Computed values

We ran DFT-r2SCAN on Al4CdO8Zn (space group C2/m) and found that its average electron effective mass is 0.33 m0.
We ran DFT-r2SCAN on PtSi3Ti4 (space group Cmmm) and found that its average DOS within approximately ±0.2 eV of the Fermi level is 0.567 states/eV per atom.
When NbVW (space group P-3m1) ([0001]–[1-100] shear strain: +1.8%) is calculated with HISS (remark: doubtful: it relaxed to a cell whose proportions differ from the given one's by over 8%), the lowest zone-center optical phonon frequency (negative if imaginary) is 126.3 cm-1.
We ran vdW-DF3-opt2 on AuHfLi2 (space group F-43m) and found that its bulk modulus is 83 GPa.
We ran DFT-PBEsol on Al5In2P7 (space group R3m) and found that its formation energy is -0.45 eV per atom.
We ran PET-OMat-S (machine-learned potential) on O8Ru3V (space group Immm) and found that its shear modulus (VRH average) is 91.57 GPa, its Hill-averaged Young's modulus is 242.8 GPa, its Poisson's ratio νH in the Hill approximation is 0.326, its speed of sound (longitudinal, polycrystalline) is 7.524 km/s, its transverse wave speed cT in a polycrystalline solid is 3.823 km/s and its ΘD (elastic) is 579.8 K.
When Ca2ZnNi2 (space group Immm) (+1.6% biaxial strain in the (100) plane) is calculated with DFT-HSE06, the average DOS within approximately ±0.2 eV of the Fermi level is 0.372 states/eV per atom, the energy difference ΔE with respect to the unstrained lattice is 2.246 meV atom⁻¹ and the average of the two in-plane principal stresses (tension taken as positive) is 1.173 GPa.
When ORb (space group Immm) is calculated with DFT-HSE06, the calculated bandgap energy is 3.32 eV.
We ran PET-OMAD-S (machine-learned potential) on MgHg7SSe7 (space group P3m1) and found that its C44 is 10.74 GPa, its Poisson's ratio νH in the Hill approximation is 0.384, its speed of sound (longitudinal, polycrystalline) is 2.987 km/s, its transverse wave speed cT in a polycrystalline solid is 1.298 km/s and its ΘD (elastic) is 143.7 K.
We ran DFT-HSE06 on CdPb3S2Te2 (space group Pmmm) and found that its formation energy is -0.38 eV per atom.
When infinite-layer CuO2Sr is calculated with DFT-PBEsol, the ρ0 × λ (∥ c) is 2026 10⁻¹⁶ Ω m².
When orthorhombic MgN2Si (under biaxial strain of +0.75% in the (100) plane) is calculated with DFT-PBEsol, the energy difference ΔE with respect to the unstrained lattice is 1.284 meV atom⁻¹ and the average of the two in-plane principal stresses (tension taken as positive) is 2.558 GPa.
When full-Heusler Co2GaMn (under biaxial strain of +2% in the (111) plane) is calculated with PBEsol+DMFT, the calculated bandgap energy is 0.00 eV. As measured, unstrained Co2GaMn (Fm-3m) has a band gap of 0 eV (a metal, no gap).
We ran rVV10 on Cu2C4N2H4IBr (space group P1) and found that its shear modulus (VRH average) is 6.12 GPa, its Hill-averaged Young's modulus is 16.53 GPa, its Γ-point frequency of the computational cell's topmost phonon branch is 3101 cm-1, its energy relative to the composition-weighted average of CuC2NH2Br and CuC2NH2I in their P-1 forms is 2.977 meV atom⁻¹ and its Poisson's ratio νH in the Hill approximation is 0.350.
When Li2RaPbSe4 (space group I-42m) (on the lattice of Li2RaGeSe4) is calculated with DFT-r2SCAN, the mean nearest-neighbour (NN) spacing is 2.688 Å and the mean Pb-site bond distance (CN = 4) is 2.606 Å.
When Na2CuTaS4 (space group I-42m) is calculated with HSEsol, the average electron effective mass is 0.73 m0.
We ran DFT-HSE06 on Mg2SeTe (space group P4/mmm) (+2.25% shear strain between [100] and [001]) and found that its calculated bandgap energy is 1.32 eV.
When Ni3Zn3Ga (space group R-3m) is calculated with vdW-DF-C09, the average volume per atom is 12.7 A^3/atom.
We ran DFT-r2SCAN on RbZnP (space group P63/mmc) and found that its average volume per atom is 26.1 A^3/atom.
When AlAs4BGaIn (space group Pm) is calculated with DFT-HSE06, the shortest bond length from Ga to its first coordination sphere is 2.431 Å and the longest Ga–neighbour distance in the first coordination sphere is 2.535 Å.
We ran AM05 on wurtzite InN (-2.4% [11-20] uniaxial strain) and found that its average volume per atom is 15.6 A^3/atom. Experimentally, unstrained InN (P63mc) has a volume of 15.39 Å³/atom (diffraction).
We ran PET-OMAD-S (machine-learned potential) on ordered Ga0.5Al0.5As (space group P2/m) and found that its bulk modulus is 59 GPa.
We ran DFT-r2SCAN on AlMg3 (space group Fm-3m) and found that its lowest zone-center optical phonon frequency (negative if imaginary) is 174.6 cm-1.
When Ag2Cs2SeTe (space group P-6m2) is calculated with DFT-PBEsol, the C44 is 12.43 GPa, the Poisson's ratio νH in the Hill approximation is 0.276, the speed of sound (longitudinal, polycrystalline) is 2.942 km/s, the transverse wave speed cT in a polycrystalline solid is 1.637 km/s and the ΘD (elastic) is 168.1 K.
When AlAs3In3Sb (space group R3m) is calculated with DFT-HSE06, the average electron effective mass is 0.04 m0.
We ran PBEsol+DMFT on AgGaNi2 (space group P4/mmm) and found that its largest paramagnetic-state d-shell local moment at long times is 0.059 μ_B, its maximum instantaneous local moment of a d shell is 0.982 μ_B and its quasiparticle mass renormalisation is 1.398.
We ran DFT-HSE06 on Sc4Au3In (space group R-3m) (-1% biaxial strain in the (10-10) plane) and found that its calculated bandgap energy is 0.00 eV.
When H-phase AlNTi2 is calculated with DFT-r2SCAN, the unit-cell parameter a is 2.978 Å, the c is 13.61 Å, the ρ is 4.345 g/cc, the mean nearest-neighbour (NN) spacing is 2.263 Å and the minimum pair distance r_min around Al sites is 2.821 Å. Experiment gives it a = 2.987 Å (powder, X-ray diffraction) and a density of 4.31 g/cm³ (hexagonal H phase, 298 K, calculated from lattice parameters).
When LiZrCu4 (space group F-43m) is calculated with r2SCAN+rVV10, the average volume per atom is 13.6 A^3/atom.
We ran DFT-r2SCAN on Ga2OSc6 (space group Fm-3m) (in the Sc6Al2O lattice) and found that its resistivity ρ at 300 K is 82.5 micro-ohm cm.
We ran DFT-PBEsol on AgY (space group P63/mmc) and found that its C33 is 76.18 GPa, its C44 is 32.53 GPa and its Poisson's ratio νH in the Hill approximation is 0.437.
We ran LC-ωPBE on F6GeLiTl (space group P312) and found that its average volume per atom is 16.1 A^3/atom.